Calculated properties

crystal & space group & system & functional & result & observed \\
\hline
SnPbCl4 & C2/m & - & HSE06 hybrid DFT & calculated E_gap 3.37 eV & - \\
ordered SnS1.5Te0.5 & C2 & external pressure of 1.5 GPa & PBE+D3 & calculated direct band gap 1.214 eV & - \\
ordered Mg0.5Zn0.5O & Cm & Cm site ordering, fraction of unlike pairs = 44% & DFT (PBEsol) & ρ 4.261 g cm⁻³; mean distance to the closest neighbouring atom 1.969 Å; lattice parameter along the a axis 11.77 Å; cell parameter along the b axis 3.268 Å; cell length c 7.621 Å; cell angle beta (conventional cell) 103.9 deg & - \\
CeCs3F6 & Fm-3m & - & r2SCAN meta-GGA & V/N 26.3 Å3/atom & volume = 24.48 Å³/atom (diffraction) \\
GaIn2P3 & P3m1 & - & r2SCAN meta-GGA & V/N 23.9 Å3/atom & - \\
cubic LaAlO3 & Pm-3m & +1.6% biaxial strain in the (001) plane & GW (G0W0 from PBE) & calculated E_gap 4.32 eV & unstrained LaAlO3 (perovskite, R-3c): band gap = 5.6 eV \\
Zn6S5Se & P3m1 & - & PET-MAD-S 1.6 (machine-learned potential) & formation enthalpy -0.99 eV/atom & - \\
AuScNAs & R3m & external pressure of 3 GPa & DFT-LDA & V/N 17.8 Å3/atom & - \\
ZrHf3S5Se3 & Pm & +3% [100] uniaxial strain & DFT-LDA & strain-induced change in total energy 7.979 meV/atom; uniaxial stress σ (positive in tension) 3.933 GPa & - \\
iridium(III) selenide & Pbcn & -1.5% isotropic strain within the (001) plane & DFT (PBE) & calculated direct band gap 0.303 eV & - \\
W2Ti & I4/mmm & - & DFT (PBEsol) & ρ 14.73 g cm⁻³; mean distance to the closest neighbouring atom 2.699 Å; lattice parameter along the a axis 3.140 Å; cell length c 9.500 Å; average nearest-neighbor distance at the 8-coordinate Ti site 2.757 Å & - \\
LuNaO2 & I4_1/amd & (001) in-plane biaxial strain of +2.25%, no out-of-plane cell relaxation & DFT (PBE) & mean distance to the closest neighbouring atom 2.249 Å; minimum distance from Lu to its nearest neighbors 2.220 Å; maximum first-shell Lu–neighbour separation r_max 2.335 Å & - \\
Co2RuTa & P4/mmm & [110]–[001] shear strain: +1.8% & MACE-MPA-0 (machine-learned potential) & strain-induced change in total energy 2.021 meV/atom; tangential stress 2.747 GPa & - \\
ThGa12 & Fm-3m & - & PET-OMat-S (machine-learned potential) & formation enthalpy 0.11 eV/atom & - \\
rock-salt scandium mononitride & - & +2.4% strain along the [110] axis, no transverse cell relaxation & DFT (PBEsol) & D(E) averaged from about 0.2 eV below to about 0.2 eV above E_F 0.028 states/eV per atom; strain-induced change in total energy 7.992 meV/atom; uniaxial stress σ (positive in tension) 9.769 GPa & - \\
niobium oxide phosphate & P4/nmm & -1% isotropic strain within the (001) plane & DFT (PBE) & ε_⊥ (normal to the (001) plane) 1.376 % & - \\